{"formula": "zinc-blende AlP", "sg": "F-43m", "xc": "GW (G0W0@PBE)", "calculated band gap E_g [eV]": 2.2, "experiment": "band gap = 2.45 eV (300 K, indirect absorption edge)"}